Task: estimate the PBE+D3(BJ) result for MgCdPbO4 (Imma) (remark: doubtful).
Answer: DOS within ~0.4 eV of EF 0.046 states/eV per atom

Q: What does PBEsol+D3(BJ) give for zinc incorporated on the gallium sublattice (site 1 of 2) in InGa2As3 (P21) (1/8 substitution) (remark: doubtful: it includes the strain energy of another functional's geometry)?
A: The energy of substitution is 0.92 eV.

Task: estimate the r2SCAN result for Sr substituting for La in LaNbO4 (I41/a) (1 in 4).
Answer: net spin magnetisation per cell 1 Bohr magnetons and largest local spin magnetic moment μ_spin 0.080 Bohr magnetons

Task: estimate the PBEsol result for a (100)-oriented surface of MnFe5 (C2/m) (slab thickness = 6.8 Å).
Answer: surface energy σ 3.16 J m-2

Task: estimate the LDA result for a (11-20)-oriented surface of TaP (P-6m2) (slab thickness = 11.6 Å).
Answer: WF 4.47 eV

Task: estimate the PBE result for niobium incorporated on the titanium sublattice in Ti4GaAl3 (Pmmm) (1/16 substitution).
Answer: cell length a 2.825 Å, cell length b 5.639 Å, cell length c 8.107 Å, ⟨d⟩ from the doped site to its 12 NNs 2.846 Å and change in cell volume per atom 0.218 %

Q: What does r²SCAN+D4 give for a neutral vacant gallium site (6-fold site) in InGa2AlO6 (Cm) (30-atom cell, chemical potentials of the pure elements) (remark: doubtful: it includes the strain energy of another functional's geometry)?
A: The ΔEf is 9.78 eV.

Task: estimate the PBE result for the (110) surface of Mg3Zn2O5 (I4/mmm) (8.6 Å film).
Answer: electron affinity 2.93 eV

Task: estimate the HSEsol result for a sheet of Sb2S3 (R-3m) (2 layers).
Answer: calculated band gap Eg 0.80 eV
In experiments on bulk Sb2S3 (orthorhombic stibnite, Pnma), the band gap is 1.7 eV (single crystal, optical absorption).

Q: What does vdW-DF2 give for HfZrO4 (I-4m2)?
A: The volume per atom is 15.0 A^3/atom.

Task: estimate the optB86b-vdW result for a (001)-oriented surface of TiNbN2 (I41/amd) (slab thickness = 4.3 Å).
Answer: DOS within ~0.2 eV of EF 0.724 states/eV per atom

Q: What does r2SCAN give for phosphorus incorporated on the oxygen sublattice in Ba2OI2 (Ibam) (1/10 substitution) (remark: doubtful)?
A: The largest local spin magnetic moment μ_spin is 0.548 Bohr magnetons.